Computed values

La3Pb7 [Cmmm], (100) surface, 9.5 Å slab by PBE (remark: doubtful) → N(E) within ~0.2 eV of E_F 0.561 states/eV per atom
ε-GaTe [P-6m2], sheet, 2 layers by LDA (remark: doubtful) → ionization energy 4.95 eV; vs observed: GaTe (C2/m): ionisation energy = 4.95 eV
hexagonal MoP, (11-20) surface, 11.3 Å slab by LDA → N(E) within ~0.2 eV of E_F 0.756 states/eV per atom
FeGe2Ni [Pmn21] by PBEsol (remark: doubtful) → arithmetic mean of the Voigt and Reuss shear moduli 92.34 GPa, Young's modulus E in the Hill approximation 236.0 GPa, Poisson's ratio ν_H in the Hill approximation 0.278, aggregate compressional wave velocity V_P 5.967 km s⁻¹, speed of sound (shear waves, polycrystal) 3.310 km s⁻¹, θ_D^el 469.3 K
Al3Ga4InSb8 [R3m] by r2SCAN → computed band gap 0.63 eV
Hg2S5Zn3 [R3m] by PBEsol → mean atomic volume 21.5 Å3/atom
NbO8Ti2W [Pm], neutral O monovacancy (site 3 of 8), calculated in a cell of 24 atoms by PBEsol → N(E) within ~0.4 eV of E_F 0.400 states/eV per atom
CoCuNi2 [P4mm] by PET-OMat-S (machine-learned potential) → arithmetic mean of the Voigt and Reuss shear moduli 79.87 GPa, Young's modulus E in the Hill approximation 209.2 GPa, second-order elastic constant C11 324.5 GPa, second-order elastic constant C12 82.59 GPa, second-order elastic constant C13 149.1 GPa, second-order elastic constant C33 241.8 GPa
Se2V [P-3m1], neutral vanadium monovacancy, calculated in a cell of 24 atoms by LDA → N(E) within ~0.4 eV of E_F 0.681 states/eV per atom, total spin magnetic moment of the cell 0.003 Bohr magnetons, maximum spin magnetic moment on a single atom 0.002 Bohr magnetons
GeO4Si [F-43m] by LDA (remark: doubtful: it includes the strain energy of another functional's geometry) → ΔE_mix vs. Fd-3m SiO2 and Fd-3m GeO2 6.897 meV per atom
GeO7PSn3 [P1], two dopants in close proximity by PBE → energy change ΔE on forming the pair from isolated defects -2.183 eV
GeHf4O16Si3 [P-43m] by PBE → calculated density 3.261 g/cc, average nearest-neighbor distance 1.706 Å, unit-cell parameter a 8.310 Å, mean separation ⟨d⟩ between silicon and its 4 closest neighbors 1.635 Å, mean separation ⟨d⟩ between germanium and its 4 closest neighbors 1.745 Å
MoS5SeTe2W3 [Pm] by PET-OMat-S+D3(BJ) (machine-learned potential) → E_form -0.69 eV/atom
4H-Ag, (0001) surface, 4.8 Å slab by PBEsol (remark: doubtful) → N(E) within ~0.2 eV of E_F 0.285 states/eV per atom
ScRh3B [Pm-3m], C substituting for B, 12.5% C by r2SCAN → unit-cell parameter a 4.093 Å, mean dopant-site bond length (CN = 6) 2.022 Å, relative change in volume per atom -0.218 %
Ge3N8Si3 [Cc], substitutional In impurity at the Ge site (site 2 of 3), 1 in every 6 substituted by AM05 (remark: doubtful) → total spin magnetic moment of the cell 0.494 Bohr magnetons, maximum spin magnetic moment on a single atom 0.127 Bohr magnetons
Ta3TiC4 [Pm-3m] by PBEsol → N(E) within ~0.4 eV of E_F 0.301 states/eV per atom
SeTeW [P-3m1], atomically thin sheet, 1-layer slab by HSE06@PBE (remark: doubtful) → CBM depth below vacuum 2.83 eV
1T-S2Ta, atomically thin sheet, N = 2 layers by PBE+D3(BJ) → energy of cleavage 0.61 J m⁻²
wurtzite CdTe [P63mc], (11-20) surface, 7.0 Å film by PBEsol → ionization energy 5.54 eV; vs observed: CdTe (phase not stated): ionisation energy = 5.78 eV (photothreshold)
InGaAl2O6 [R3], Zn substituting for Ga, 1 in 4 by PBEsol → unit-cell parameter a 5.046 Å, c-axis length 13.44 Å, mean dopant-site bond length (CN = 6) 2.083 Å, relative change in volume per atom 0.537 %
delafossite LaCuO2 [R-3m], neutral La vacancy, 32-atom cell, from the pure elements by PBEsol → formation energy 10.94 eV
B2Rb2S5Se [P21] by PET-MAD-S 1.6+D3(BJ) (machine-learned potential) → bulk modulus B 22 GPa
BiKO3 [R-3] by PBE → computed band gap 1.16 eV; vs observed: BiKO3 (phase not stated): band gap = 2.04 eV
Al2As3In4P3 [Cm] by LDA → electron band mass 0.06 m_0
C2NbSi [R3m], (11-20) surface, 6.4 Å slab by PBE → surface energy per unit area 1.68 J m⁻²
diamond cubic Si, (111) surface, H-terminated 6.3 Å slab by HSEsol → ionization energy 5.35 eV
As3P [R-3m] by LDA → mean atomic volume 19.4 Å3/atom
MoS4Ti [P-6m2], substitutional P impurity at the S site (next to 3 Mo), 1 in every 16 substituted by PBE+D3(BJ) → substitutional energy 1.71 eV
CTa2 [R-3m] by PBEsol → mean atomic volume 13.7 Å3/atom; vs observed: CTa2 (P-3m1): volume = 13.77 Å³/atom (293 K, diffraction)
TiGe2O6 [C2] by PBEsol (remark: doubtful) → directionally averaged hole effective mass (harmonic mean) 3.958 m_0
rhombohedral FLaO, (11-20) surface, 6.0 Å slab by PBEsol → ionization energy 4.56 eV